Zr2CN in Pmmm, under +3% of biaxial strain in the (100) plane ({110} on the underlying cubic axes) by DFT (PBEsol) → lattice constant a 3.212 Å, lattice constant b 3.358 Å, lattice constant c 4.751 Å
CuAu-ordered Ga2AsP in P-4m2 by PBE+D3(BJ) → shear modulus (Hill average) 45.64 GPa, Young's modulus (Hill average) 114.4 GPa, Poisson's ratio (Hill average) 0.254, longitudinal speed of sound in a polycrystal 5.448 km/s, transverse speed of sound in a polycrystal 3.130 km/s, elastic Debye temperature 370.2 K
GaPSe₄ in I-4, #82, (100) facet, 12.0 Å thin film by DFT (PBEsol) (remark: doubtful: it includes the strain energy of another functional's geometry) → surface energy 0.32 J/m2
rock-salt RbBr in Fm-3m by DFT (PBE) → theoretical widest gap near the Fermi level 4.196 eV, theoretical gap between filled and empty levels 4.196 eV [experiment: band gap 7.2 eV]
C₂MoSi in P6₃mc, #186, neutral C interstitial, cell size N_atoms = 32 by DFT (PBE) → density of states within about 0.4 eV of the Fermi level 0.406 states/eV per atom
AlGaNP in Cm, #8, (010) facet, 3.5 Å thin film by PBE+D3 → theoretical smallest direct gap 2.871 eV
O₅TiW in Pmn2₁, #31, (100) facet, 3.8 Å thin film by DFT (r2SCAN) → electron affinity 4.12 eV
mercury(II) sulfide (HgS) in P6₃mc, #186 by hybrid DFT (HSE06) → theoretical band gap 0.38 eV [experiment: HgS (P3221): band gap 2.0 eV]
Al₂AsP in R3m, #160 by hybrid DFT (HSE06) → theoretical band gap 2.07 eV
N₅Ti₄Zr in Immm, #71, (001) facet, 7.6 Å thin film by DFT (PBEsol) → work function 3.05 eV
AlCuNi in Imm2, #44, (100) facet, 4.1 Å thin film by DFT-LDA (remark: doubtful: it includes the strain energy of another functional's geometry) → surface energy 2.63 J/m2
C₂SiZr in P3m1, #156, Bi on the Si site (site 3 of 3), substitution level 1/9 by DFT (PBEsol) (remark: doubtful: it includes the strain energy of another functional's geometry) → substitution energy 3.23 eV
MgO₂Zn in R-3m, #166, Ga on the Zn site, substitution level 1/7 by DFT (PBEsol) → lattice constant a 3.026 Å, lattice constant c 14.70 Å, mean distance from the doped site to its 6 nearest neighbours 2.082 Å, change in volume per atom 1.882 %
BaHfS3 in Pnma by DFT (r2SCAN) → electron effective mass 0.31 m_e
C₄Ge₅Si₃ in Pm, #6 by PET-MAD-S 1.6 (machine-learned potential) → bulk modulus 124 GPa
Al₂InSb₃ in I-4m2, #119, (100) facet, 8.9 Å thin film by hybrid DFT (HSE06) → electron affinity 3.80 eV